Formula; Symmetry; Case; measured; Theory; Remark; Result
PtGeSe(100) surface; No. 29; outermost layer GeSe, subsurface Pt, from the bulk band edges; -; r2SCAN; -; electron affinity (EA) 4.96 eV
MoO3; Cmcm; (110) surface, ending in O over Mo, from the bulk band edges; MoO3 (Pnma): ionisation energy = 9.5 eV; r2SCAN; -; E_vac − E_VBM 7.92 eV
ZrCrSi(001) surface; No. 62; outermost layer Zr, subsurface Si; -; r2SCAN; -; sphere-integrated magnetic moment of the topmost chromium atoms 3.25 μB
Cs2Ba3Cu2Sb2S10; No. 12; self-trapped hole; -; r2SCAN+rVV10; -; "trapping energy 0.16 eV; Et − Ev 0.44 eV; lattice distortion energy 0.28 eV"
Te3SeO8; P-1; (001) surface, ending in O over Se, from the bulk band edges; -; r2SCAN+rVV10; -; E_vac − E_VBM 6.30 eV
TaON; C2/m; O on N's site, site 4i at 0.05 0 0.86; -; r2SCAN with HSE06 band edges; further charges may be stable; "(1+/0) CTL above the VBM 3.36 eV; (1+/0) CTL below the CBM 0.01 eV"
Ba3Rh(CN)3; P63/m; (10-10) surface, ending in N over Ba, from the bulk band edges; -; HSE06; -; electron affinity (EA) 1.03 eV
Sr3InRhO6; No. 167; point defect Mg_In; -; r2SCAN with HSE06 band edges; further charges may be stable; photoluminescence linewidth at 300 K for recombination of a conduction-band electron with the defect in charge state 0 0.53 eV
wurtzite GaN; No. 186; nearest-neighbor S_N–S_N pair; -; HSE06; -; pair binding energy (positive = bound) for (S_N–S_N)²⁺ from S_N¹⁺ + S_N¹⁺ -0.50 eV
LiC2O2; No. 12; point defect V_C, site 4i at 0.36 0 0.33; -; r2SCAN with HSE06 band edges; -; emission bandwidth at 300 K for hole capture by a center of charge -1 0.87 eV
tetragonal AgTaO3(100) surface; -; outermost layer O, subsurface AgTaO; -; r2SCAN; -; half the trace of the surface stress tensor (tensile positive) 3.2 N/m
TiPdAl(10-10) surface; No. 194; outermost layer PdAl, subsurface 2 Ti; -; r2SCAN; -; "mean E_surf 2.07 J/m2; mean tensile surface stress τ (in-plane average) 3.3 N/m"
NH4CsF2; No. 62; point defect Ho_Cs; -; r2SCAN with HSE06 band edges; "further charges may be stable; 4f levels left out"; "(2+/1+) CTL above the VBM 5.59 eV; (2+/1+) CTL below the CBM 2.13 eV"
SiO2(100) surface; No. 15; outermost layer SiO, subsurface O; -; r2SCAN; -; "occupied surface-state level above the bulk VBM 1.59 eV; onset of empty surface states below the bulk CB edge 0.56 eV; half the trace of the surface stress tensor (tensile positive) 2.6 N/m"
α-quartz GeO2; -; migration of the S_O–V_O pair, neutral charge state; -; r2SCAN; "The program warned of excitonic_instability at the lowest form or on the highest hop, so an electronic state may not be the lowest; At the highest saddle the closed shell isn't the lowest electronic state; this method missed its lab check"; Em along [0 0 1] 3.33 eV
Ba3SrNb2O9; No. 176; -; volume = 16.36 Å³/atom (diffraction); r2SCAN; -; average volume per atom 16.5 Å^3/atom
Ba8V7O22; No. 12; -; Ba8V7O22 (R-3m): volume = 14.90 Å³/atom (diffraction); r2SCAN+U; -; average volume per atom 15.0 Å^3/atom
Y2C electride; No. 166; -; -; r2SCAN+rVV10; -; "Js 0.049 T; degree of spin polarisation at the Fermi energy -6 %"
Rb2NaAl6F21; No. 5; point defect Al_Na, in the growth that favours it most; -; r2SCAN with HSE06 band edges; "further charges may be stable; By its imaginary polar vibration the perfect crystal would distort at 0 K, and these numbers are for the undistorted form"; "E_form at the VBM (q = +2) -12.14 eV; E_form at the VBM (q = +1) -4.18 eV; E_form at the VBM (q = 0) 3.04 eV"
Ba3ZnON2; No. 123; point defect C_O, in the growth that favours it most; -; r2SCAN with HSE06 band edges; further charges may be stable; "E_form at the VBM (q = 0) 4.50 eV; E_form at the VBM (q = -1) 5.09 eV; E_form at the VBM (q = -2) 6.40 eV"
Li4Ta3NbO12; No. 146; Nb and Ta on each other's sites, charge: 0; -; r2SCAN; -; ΔE for site exchange of a nearby atom pair -0.02 eV
KCuO2(100) surface; No. 63; outermost layer KCuO2, subsurface KCuO2, from the bulk band edges; -; HSE06; -; electron affinity (EA) 2.60 eV
CaNi3; R-3m; (01-12) surface, ending in 3 Ni over Ca; -; r2SCAN; -; surface formation energy 1.51 J/m2
Mn2Co4GaSi(10-11) surface; No. 166; outermost layer a half layer of Ga, subsurface Co; -; r2SCAN; -; "sphere-integrated magnetic moment of the topmost cobalt atoms 1.57 μB; sphere-integrated magnetic moment of the topmost manganese atoms 3.68 μB"